O1-nickel dioxide (No. 164), -1.5% uniaxial strain along [0001] by mTASK → CBM effective mass 1.06 m0
Na5CuN2 (I4/mmm), +0.5% uniaxial strain along [001] by r2SCAN meta-GGA → lattice parameter a 6.705 Å, c 8.206 Å, mass density 1.859 g cm⁻³, ⟨dNN⟩ 2.165 Å, shortest Na–neighbor distance in the first coordination shell 2.254 Å, d_max from Na to its first coordination shell 2.379 Å
Ac2 H2 Se1 Te1 (No. 164) by r2SCAN meta-GGA (remark: doubtful) → hole conductivity effective mass (directional harmonic mean) 1.065 m0
C6H3F3 (C2/c) by HSE06+D3(BJ) → wavenumber of the lowest-lying optical phonon at the Brillouin zone centre (negative if imaginary) 22.98 cm⁻¹
ordered Hg0.25Zn0.75S (No. 156), -2% biaxial strain in the (0001) plane by DFT (PBEsol) (remark: without LO-TO splitting) → maximum zone-center phonon frequency (no LO-TO splitting) 347 cm⁻¹
Cr2 Ge1 Mn1 Se6 (No. 146) by MACE-MPA-0 (machine-learned potential) → ΔHf -0.39 eV per atom
marcasite rhodium pernitride, +0.8% uniaxial strain along [010] by r2SCAN-L → electronic DOS in a window of about ±0.2 eV centered on the Fermi energy 0.548 states/eV per atom
C10H4F2O2S (No. 62), at 1.5 GPa by DFT-LDA → hole conductivity effective mass (directional harmonic mean) 8.047 m0
Ba2 Bi1 Nb1 O6 (No. 146) by r2SCAN+rVV10 → mass density 6.623 g cm⁻³, ⟨dNN⟩ 2.158 Å, lattice parameter a 5.980 Å, c 16.33 Å, average of the 3 shortest interatomic distances from the Ba site 2.593 Å
Hg1 Pb3 S3 Se1 (No. 160) by PET-OMAD-S (machine-learned potential) → ΔHf -0.41 eV per atom
Al1 Co8 Nb2 Ta1 (No. 160) by DFT-LDA (remark: doubtful: it includes the strain energy of another functional's geometry) → ΔHf -0.29 eV per atom
Ba7 O2 Y3 (No. 65) by MACE-MPA-0 (machine-learned potential) → volume per atom 38.4 Å³/atom
C8H6N2O2Se4 (No. 2) by HSE06+D3(BJ) → calculated Eg^dir 1.338 eV, hole conductivity effective mass (directional harmonic mean) 0.522 m0
Ni2 S1 Se2 (No. 166), at 3 GPa by r2SCAN+rVV10 → lattice parameter a 3.422 Å, c 22.77 Å, mass density 6.631 g cm⁻³, ⟨dNN⟩ 2.343 Å, shortest S–neighbor distance in the first coordination shell 2.422 Å, d_max from S to its first coordination shell 2.422 Å
Ti2Fe7 (Fmmm) by DFT (PBEsol) (remark: without LO-TO splitting) → maximum zone-center phonon frequency (no LO-TO splitting) 426 cm⁻¹
C14H10Br2 (P21/c) by rVV10 → volume per atom 11.1 Å³/atom [expt.: volume 11.83 Å³/atom (293 K, diffraction)]
MgPt4Zn3 (I4/mmm) by r2SCAN meta-GGA → ΔHf -0.71 eV per atom
CdZrF6 (cadmium hexafluorozirconate) (No. 163) by DFT (PBEsol) → volume per atom 16.5 Å³/atom
Ni1 Rh4 (No. 166) by DFT (PBEsol) → elastic stiffness constant C13 147.7 GPa, elastic stiffness constant C33 522.3 GPa, elastic stiffness constant C44 138.7 GPa, maximum spin magnetic moment on a single atom 0.518 Bohr magnetons, ν_VRH 0.264, longitudinal acoustic velocity (polycrystalline average) 6.358 km/s
ordered Sn0.5Ge0.5InP2 (No. 42) by PET-OMAD-S (machine-learned potential) (remark: without LO-TO splitting) → maximum zone-center phonon frequency (no LO-TO splitting) 358 cm⁻¹
Ag1 Lu1 Mo2 O8 (No. 164), at 5 GPa by rev-vdW-DF2 → calculated band gap Eg 3.09 eV [expt.: Ag1 Lu1 Mo2 O8 (scheelite-type, I41/a) at ambient pressure: band gap 3.08 eV]
Ca3Au2AgTl3 (P-62m) by MACE-MPA-0 (machine-learned potential) → volume per atom 25.5 Å³/atom
Pb1 S1 Te1 Zn1 (No. 160), at 0.5 GPa by DFT (PBEsol) → electronic DOS in a window of about ±0.2 eV centered on the Fermi energy 0.143 states/eV per atom
Ga1 Hf1 Ni1 (No. 189), +2% uniaxial strain along [0001] by r2SCAN meta-GGA → calculated band gap Eg 0.00 eV
Ca1 O6 Pb2 Ru1 (No. 146), R3 order with 71% unlike pairs by DFT (PBEsol) → total magnetic moment per atom 0.20 μB per atom
Ge1 Pd1 Ti1 (No. 189) by WC → electronic DOS in a window of about ±0.2 eV centered on the Fermi energy 0.546 states/eV per atom
Co1 Ge1 Ti1 (No. 189) by r2SCAN meta-GGA (remark: doubtful: it relaxed to a cell whose proportions differ from the given one's by over 8%) → electronic DOS in a window of about ±0.2 eV centered on the Fermi energy 0.492 states/eV per atom, near-EF spin polarization 31.64 %, VRH shear modulus G 85.02 GPa, VRH Young's modulus 217.5 GPa, elastic stiffness constant C11 273.7 GPa, elastic stiffness constant C12 76.91 GPa
TiC (titanium carbide) (No. 194), at 8 GPa by BLYP → electronic DOS in a window of about ±0.2 eV centered on the Fermi energy 0.261 states/eV per atom, Fermi velocity averaged over the Fermi surface 4.064 10⁵ m/s
C16H8F6O6S2 (No. 2), at 0.5 GPa by N12 (remark: doubtful) → CBM effective mass 3.18 m0
Co3 Ga2 Ir1 Mn2 (No. 115) by mBEEF (remark: doubtful: it includes the strain energy of another functional's geometry) → ΔHf -0.39 eV per atom
ordered Hf0.5Ti0.5SSe (No. 164), -1% biaxial strain in the (0001) plane by MN15-L → electronic DOS in a window of about ±0.2 eV centered on the Fermi energy 0.182 states/eV per atom
B7 N2 P5 (No. 119) by AM05 → hole conductivity effective mass (directional harmonic mean) 0.309 m0